Simulation summary

Q: What does HSE06+D3(BJ) give for I8Br3Cl [P1]?
A: The directionally averaged hole effective mass (harmonic mean) is 0.881 m₀ and the alloy formation enthalpy from the C2 parent compounds I₂Br and I₂Cl is 0.613 meV/atom.

Task: estimate the HSE06 result for MgRb₂S₄Si [I-42m].
Answer: average volume per atom 25.9 Å3/atom

Q: What does PET-MAD-S 1.6 (machine-learned potential) give for Ir₂NbV₅ [P-4m2]?
A: The B0 is 199 GPa.

Q: What does HSE06 give for Mn2Co3Tl [Cmmm] (remark: doubtful: it relaxed to a cell whose proportions differ from the given one's by over 8%)?
A: The computed energy gap is 0.00 eV.

Task: estimate the optB88-vdW result for CGeO₆Sn [P312].
Answer: formation energy -1.00 eV/atom

Task: estimate the LDA result for GeSr₂ [Fm-3m] (remark: without LO-TO splitting).
Answer: top zone-centre optical mode 123 cm⁻¹

Task: estimate the vdW-DF-C09 result for VZn₃ [Pm-3m].
Answer: average volume per atom 13.2 Å3/atom
Measurements on it find a volume of 14.24 Å³/atom (diffraction).

Q: What does r2SCAN give for Ag2CdGeSe2Te2 [C2] (-1% uniaxial strain along [010])?
A: The ΔE vs. the undeformed cell is 0.218 meV/atom and the uniaxial tensile stress (negative in compression) is -0.236 GPa.

Task: estimate the r2SCAN result for MgRhZn [Imma].
Answer: average volume per atom 15.6 Å3/atom

Q: What does PBEsol give for LaRh2PtB [P4/mmm]?
A: The average volume per atom is 15.5 Å3/atom.

Task: estimate the HSE06 result for CaCdF₄ [I4₁/amd].
Answer: computed min. direct gap 6.577 eV

Q: What does r2SCAN give for CuTiZr₂ [P4/mmm] (remark: without LO-TO splitting)?
A: The top zone-centre optical mode is 236 cm⁻¹.